tetragonal CaSnS2 in P4/mmm, constrained to the CaSnSe2 lattice by SCAN -> theoretical smallest direct gap 0.276 eV
monoclinic CuCd2InSe4 in Cm, +1% biaxial strain parallel to (010) by DFT-HSE06 -> theoretical smallest direct gap 0.640 eV; vs lab value: unstrained CuCd2InSe4 (alloy, F-43m): band gap = 1.05 eV
tetragonal Na3H2At in I4/mmm, (001) in-plane biaxial strain of +2%, no out-of-plane cell relaxation by r2SCAN+rVV10 -> theoretical smallest direct gap 4.010 eV
orthorhombic Be4SO3 in Amm2, (001) in-plane biaxial strain of +2%, no out-of-plane cell relaxation by HISS -> theoretical smallest direct gap 4.941 eV
rhombohedral Pb5SSe2Te2 in R3m by DFT-HSE06 -> theoretical smallest direct gap 0.781 eV
monoclinic Li2SiS3 in Cc by DFT-HSE06 -> theoretical smallest direct gap 4.331 eV
tetragonal BaBe2PAs in I4mm by DFT-HSE06 -> theoretical smallest direct gap 0.830 eV, hole mass (harmonic mean over directions) 0.220 m_e
trigonal Sc2InAlN4 in P3m1 by DFT-HSE06 -> theoretical smallest direct gap 2.893 eV